Calculated properties

Ba2Ag in R-3m, rhombohedral; DFT (r2SCAN); width of the hyperbolic range of photon energy 0.00 eV; chroma C* 28; lightness L* 82; redness a* -9; yellowness b* 26; least plasma energy over polarisations 2.87 eV
Hg5Zn7S12 in C2, monoclinic; r2SCANh; static dielectric constant 12.3
Sr2ZrO4 in Pbca, orthorhombic; DFT (r2SCAN); bulk modulus 125 GPa
Mg2SbN in Cmcm, orthorhombic; DFT (r2SCAN); volume 17.8 Å³ per atom
HfTa5Al2 in P-4m2; DFT (r2SCAN); density 13.25 g/cm³; energy above competing phases 121 meV/atom; cohesive energy 6.79 eV/atom; states at Fermi level 1.15 per eV per atom
ε-Cu3Sn in Pmmn; DFT (r2SCAN); density 9.16 g/cm³; energy above competing phases 32 meV/atom; cohesive energy 3.70 eV/atom; states at Fermi level 0.26 per eV per atom; vs lab value: density 8.9 g/cm³ (orthorhombic Cu3Ti type)
monoclinic monocalcium gallate; Boltzmann equation in r2SCAN; share of the lattice thermal conductivity that is tunnelling between modes at 300 K by the Boltzmann equation in r2SCAN 31.79 %; mean width of the phonons, as a share of their frequency, at 300 K by the Boltzmann equation in r2SCAN 2.64 %
ordered Sr2AgHg0.5Cd1.5V3O12 (100) surface in P1, triclinic; DFT (r2SCAN) (remark: perhaps lowered by a distortion); surface energy 0.49 J/m²
MgZr4N6 in C2/m, (131) surface; DFT (r2SCAN); surface energy 1.26 J/m²
Hf3GeN in Cmcm, spin-orbit: if heavy; the Boltzmann equation for a metal (r2SCAN, scaled by Ziman's formula, with PBEsol's spin-orbit correction); phonon-limited resistivity at 77 K by Ziman's formula in r2SCAN, with any correction for spin-orbit coupling 5.27 μΩ cm
Co4Be17Al3 in P-43m, cubic; DFT (PBEsol); resistivity at 300 K of a square wire 8 nm wide 49.4 μΩ cm
rock-salt baria (100) surface in Fm-3m, cubic; DFT (r2SCAN); surface energy 0.39 J/m²
K2AgAu in Cmcm, orthorhombic; r2SCAN+rVV10; width of the clear window above the lowest plasmon 0.00 eV; width of the hyperbolic range of photon energy 0.21 eV; chroma C* 3; lightness L* 74; redness a* -3; yellowness b* -1
MgAl2SiN4 in Pmn21; PBEsol, harmonic; lowest optical phonon at Γ (negative if imaginary) by PBEsol 217 cm⁻¹; highest phonon at Γ without the LO shift by PBEsol 868 cm⁻¹; lowest phonon among the waves that double the cell (negative if imaginary) by PBEsol 153 cm⁻¹; most imaginary phonon (negative, or 0 if there is none) by PBEsol 0 cm⁻¹; top of the phonon spectrum by PBEsol 958 cm⁻¹; mean phonon frequency by PBEsol 516 cm⁻¹
La2NiRuO6 in P21/c, monoclinic; DFT (r2SCAN); density 7.23 g/cm³; cohesive energy 6.10 eV/atom
Ir3Si2 in R-3c; DFT (r2SCAN); shear modulus 93 GPa; Young's modulus 246 GPa
ScAuSn in F-43m, cubic, temperature: 300; Boltzmann equation in PET-MAD, on a structure that the potential relaxed and DFT didn't; share of the lattice thermal conductivity that is tunnelling between modes at 300 K by the Boltzmann equation in a learned potential 0.82 %; share of the heat-carrying phonons' scattering that is by four-phonon collisions at 300 K by the Boltzmann equation in a learned potential 5.6 %; free path beyond which half of the heat is carried at 300 K by the Boltzmann equation in a learned potential 157.6 nm; lattice thermal conductivity along a at 300 K by the Boltzmann equation in a learned potential 11.71 W/(m K); lattice thermal conductivity along b at 300 K by the Boltzmann equation in a learned potential 11.71 W/(m K); lattice thermal conductivity along c at 300 K by the Boltzmann equation in a learned potential 11.71 W/(m K); vs lab value: thermal conductivity 11 W/(m K) (polycrystal, 295 K, less the electrons' part, flash diffusivity with Dulong-Petit heat capacity)
Ba2GeAs2P2 in I212121, temperature: 600, bands: hse06, carriers: electrons, doping: 19; AMSET without the carriers' screening of phonons (r2SCAN's bands fitted to HSE06's, with spin-orbit coupling); mobility of electrons at 600 K by AMSET 6 cm²/(V s); mobility of electrons at 600 K by AMSET along the second-best axis 5 cm²/(V s); share of polar phonons in the pure crystal's scattering of electrons at 600 K 96 %; rate at which polar phonons scatter electrons in the pure crystal at 600 K 250.5 per ps; mobility with 10¹⁹ electrons per cm³ at 600 K by AMSET 6 cm²/(V s); conductivity with 10¹⁹ electrons per cm³ at 600 K by AMSET 9 S/cm
Sc2NF3 in R-3m; DFT (r2SCAN); volume 11.4 Å³ per atom
Ti2SeS3 in C2/m; r2SCAN+rVV10; computed band gap 0.00 eV
Dy3Cu3Sb4 in I-43d; hybrid DFT (HSE06) (remark: 4f levels left out); computed least direct gap 0.67 eV; computed band gap with spin-orbit coupling 0.50 eV
SrLa5BiSe7 in P1; DFT (r2SCAN); shear modulus 30 GPa; Young's modulus 78 GPa
TiVO4 in P-421m, tetragonal; r2SCAN+U; volume 10.1 Å³ per atom
ScW2C3 (10-12) surface in P63/mmc, hexagonal; DFT (PBEsol); work function 4.73 eV
calcium pyroantimonate in Imma, orthorhombic; G0W0@r2SCAN (with r2SCAN's spin-orbit coupling added); computed least direct gap by G0W0 with spin-orbit coupling 4.94 eV; computed excess of the least direct gap over the band gap by G0W0 with spin-orbit coupling 0.29 eV
K4Hf2(O2)F10 in C2/m, monoclinic, element: O, hole: whole; r2SCAN, with a whole hole; first inflection of the O K edge with a whole hole 531.4 eV; first peak of the O K edge with a whole hole 531.7 eV; cross-section at the first peak of the O K edge with a whole hole 4.679 Mb; tallest peak of the O K edge with a whole hole 531.7 eV
chalcopyrite silver indium disulfide in I-42d, tetragonal, temperature: 600, bands: hse06, doping: 19; Boltzmann transport with scattering in proportion to the density of states (r2SCAN's bands fitted to HSE06's, with spin-orbit coupling); Seebeck coefficient with 10¹⁹ electrons per cm³ at 600 K, with scattering in proportion to the density of states -123 μV/K; Seebeck coefficient with 10¹⁹ holes per cm³ at 600 K, with scattering in proportion to the density of states 323 μV/K
ordered Mg0.5Zn0.5AlSbTe in P21, monoclinic, gap: G0W0, wavelength: 633, height: 127; r2SCAN with the gap of G0W0@r2SCAN, with independent particles; highest principal refractive index at 633 nm 3.00
Mg2Fe3Si3N8 in P-4, double counting: fixed, bands: r2scan, kelvin: 600; r2SCAN+DMFT at 600 K with a fixed double counting (remark: sensitive to the assumed scattering); paramagnet's power factor at 600 K by DMFT 0.2 μW/(cm K²)
Ga2BiSb2 in R3m, rhombohedral; DFT (r2SCAN); magnetic moment 0.00 μB per atom
Cs3Hf3Ge3TaO16 in R3m, rhombohedral; r2SCANh (remark: without LO-TO splitting); highest zone-center phonon 892 cm⁻¹
ordered Sr0.25Ca0.75SbS2F in P1, triclinic; r2SCAN+rVV10; energy above competing phases 3 meV/atom